DFT results

GGA-PBE predicts that TiVO4 (Cm) (+2.4% biaxial strain in the (010) plane, other dimensions held) (remark: doubtful) has a strain energy of 15.15 meV atom⁻¹.
GGA-PBE gives Ni2AsBr (P-6m2) (at 5 GPa) an electronic DOS in a window of about ±0.2 eV centered on the Fermi energy of 0.716 states/eV per atom and a mean carrier speed at the Fermi energy of 3.212 10⁵ m/s.
non-SCC DFTB (tight binding) predicts that SiO2 (C2) (+2.4% shear strain between [100] and [010]) has a strain energy of 0.199 meV atom⁻¹ and a shear component of the stress tensor of 0.210 GPa.
LDA predicts that ordered MoS1.5Se0.5 (P3m1) has a directional harmonic mean hole mass ⟨1/mh*⟩⁻¹ of 0.742 m_0.
GGA-PBEsol gives ScLuO3 (P3m1) (-1% uniaxial strain along [1-100]) an average transverse strain of 0.530 %.
GGA-PBE gives YBaCuFeO5 (P4mm) (-1% biaxial strain in the (001) plane) (remark: doubtful) an electron spin polarization in an energy window around EF of -14.61 % and an average in-plane stress (tensile positive) of -3.283 GPa.
PBE+U gives Li6CuVF12 (R-3) a ΔHf of -2.94 eV/atom.
GLLB-SC gives Cu3AgBr4 (P-43m) (+2% biaxial strain in the (001) plane, other dimensions held) a calculated direct band gap of 2.032 eV.
PBE+D3(BJ) predicts that zinc-blende GaAs (F-43m) has an atomic volume of 23.2 Å3/atom. In the lab, it shows a volume of 22.59 Å³/atom (diffraction).
GGA-PBE predicts that IrCo5 (Amm2) has an a-axis lattice constant of 4.097 Å, a unit-cell parameter b of 2.577 Å, a lattice parameter c of 13.16 Å, a ρ of 11.64 g cm⁻³, a mean NN distance of 2.488 Å and a shortest Co–neighbor distance in the first coordination shell of 2.451 Å.
GGA-PBEsol gives ZrSiC2 (P3m1) a calculated direct band gap of 1.030 eV.
LAK predicts that ordered Cd0.25Zn0.75S (P3m1) (remark: doubtful: it includes the strain energy of another functional's geometry) has a ΔHf of -1.03 eV/atom.